{"compound": "trigonal MgCd3S3Te", "space_group": "P3m1, #156", "method": "PET-OMat-S (machine-learned potential)", "bulk modulus [GPa]": 47}
{"compound": "TiNi5Cu2", "space_group": "I4/mmm", "system": "+1.6% biaxial strain in the (001) plane", "method": "DFT-LDA", "theoretical band gap [eV]": 0.00}
{"compound": "tetragonal carbon dioxide (CO2)", "space_group": "P4_2/mnm, #136", "system": "pressurized to 1 GPa", "method": "evGW0@PBEsol", "theoretical smallest direct gap [eV]": 11.44}
{"compound": "BSe", "space_group": "F-43m", "method": "r²SCAN+rVV10", "theoretical band gap [eV]": 0.00}
{"compound": "rhombohedral CsBrF2", "space_group": "R-3m, #166", "method": "SevenNet-l3i5 (machine-learned potential)", "remark": "doubtful: it relaxed to a cell whose proportions differ from the given one's by over 8%", "bulk modulus [GPa]": 7}
{"compound": "trigonal B6PBi3Sb2", "space_group": "P3m1, #156", "method": "HSEsol", "theoretical band gap [eV]": 0.47}
{"compound": "monoclinic Nb4Mo8IrRh3", "space_group": "Cm, #8", "system": "-1.5% (001) biaxial strain", "method": "r2SCAN meta-GGA", "volume [Å³/atom]": 15.5}
{"compound": "tetragonal ordered GeSe0.5Te0.5", "space_group": "P4/mmm, #123", "method": "PET-OMat-S (machine-learned potential)", "bulk modulus [GPa]": 53, "measured": "GeSe0.5Te0.5 (alloy, R3m): bulk modulus = 43 GPa (synchrotron powder XRD in a diamond anvil cell)"}
{"compound": "rhombohedral VCo5Al2", "space_group": "R-3m, #166", "method": "DFT-LDA", "remark": "doubtful: the run may have ended in a false, metastable or unconverged electronic or spin state", "net magnetic moment [μB/atom]": 0.00}
{"compound": "triclinic Mg4Sn4Te3SSe4", "space_group": "P1, #1", "method": "PET-OMat-S (machine-learned potential)", "formation energy [eV/atom]": -0.69}
{"compound": "W2O5", "space_group": "C2/c", "method": "r2SCAN meta-GGA", "lattice constant a [Å]": 12.75, "lattice constant b [Å]": 4.842, "lattice constant c [Å]": 5.425, "density [g/cm³]": 9.075, "mean distance to the nearest neighbour [Å]": 1.886, "β of the conventional cell [°]": 101.8}
{"compound": "trigonal HfMo3Se2Te6", "space_group": "P3m1, #156", "system": "uniaxial [0001] strain of +1.2%", "method": "r²SCAN+rVV10", "lattice constant a [Å]": 3.566, "lattice constant c [Å]": 28.13, "density [g/cm³]": 7.449, "mean distance to the nearest neighbour [Å]": 2.699, "shortest distance from Te to its first shell of neighbours [Å]": 2.727, "longest distance from Te to its first shell of neighbours [Å]": 2.873}